Formula  Symmetry  System  Method  Remark  Result  expt.
orthorhombic NbRuIrCo  #47  -  LDA  -  density of states within about 0.2 eV of the Fermi energy 0.830 states/eV per atom; average v_F 4.230 10⁵ m/s  -
cubic YSeCl  #216  constrained to the LaSeCl lattice  evGW@r2SCAN  -  calculated minimum vertical band gap 4.477 eV; median optical excitation energy 7.342 eV  -
orthorhombic ZrSnO₄  #65  -  PBEsol  without LO-TO splitting  maximum zone-center phonon frequency (no LO-TO splitting) 744 cm⁻¹  -
monoclinic InGaNBi  #6  -  rev-vdW-DF2  -  density of states within about 0.2 eV of the Fermi energy 0.215 states/eV per atom  -
tetragonal TaMo₈  #139  -  EAM (force field)  -  bulk modulus B 255 GPa  -
orthorhombic GaBP₂  #26  -  r2SCAN  -  unit-cell edge length a 3.472 Å; lattice constant b 6.171 Å; unit-cell parameter c 5.818 Å; ρ 3.795 g/cm^3; average nearest-neighbor distance 2.078 Å  -
MgGeAs2  I-42d  -  SOGGA11-X  -  calculated band gap 3.06 eV  -
GaBNP  Pmc21  -3.6% uniaxial strain along [100], other dimensions held  GW (G0W0@r2SCAN)  -  calculated minimum vertical band gap 1.578 eV  -
triclinic Al₂AsPSe₆Te₂  #1  constrained to the Ga₂AsPSe₆Te₂ lattice  PBEsol  -  average nearest-neighbor distance 2.376 Å; mean Al-site bond distance (CN = 4) 2.476 Å  -
MgLa2TiO6  P21/c  -  HSE06  -  unit-cell edge length a 5.538 Å; lattice constant b 5.590 Å; unit-cell parameter c 9.599 Å; ρ 6.096 g/cm^3; average nearest-neighbor distance 2.054 Å; conventional unit cell angle β 125.1 deg  a = 5.564 Å (powder XRD, on the paper's own axes)
monoclinic SrInClBr₂  #11  -  rSCAN  doubtful: it includes the strain energy of another functional's geometry  ΔH_f -1.92 eV per atom  -
BaNiSi2  R3m  -  mBEEF  -  density of states within about 0.2 eV of the Fermi energy 0.367 states/eV per atom; average v_F 4.427 10⁵ m/s  -
tetragonal CrMn₂Ni  #123  uniaxial strain ∥ [100]: -0.75%  optB88-vdW  doubtful  density of states within about 0.2 eV of the Fermi energy 0.971 states/eV per atom; average v_F 2.220 10⁵ m/s; spin polarization ratio near the Fermi energy -18.16 %; maximum local spin moment 3.095 Bohr magnetons  -
rhombohedral Ca₂GaIO₆  #146  -  LC-ωPBE  -  softest optical mode frequency at q = 0 (negative if unstable) 103.8 cm⁻¹  -
cinnabar (HgS)  #154  uniaxial strain ∥ [0001]: +0.75%  SCAN+rVV10  -  calculated minimum vertical band gap 1.837 eV  unstrained HgS (P3221): band gap 2.0 eV
monoclinic HfVI₆  #12  -  CHGNet 0.3.0+D3(BJ) (machine-learned potential)  -  volume 33.9 Å³/atom  -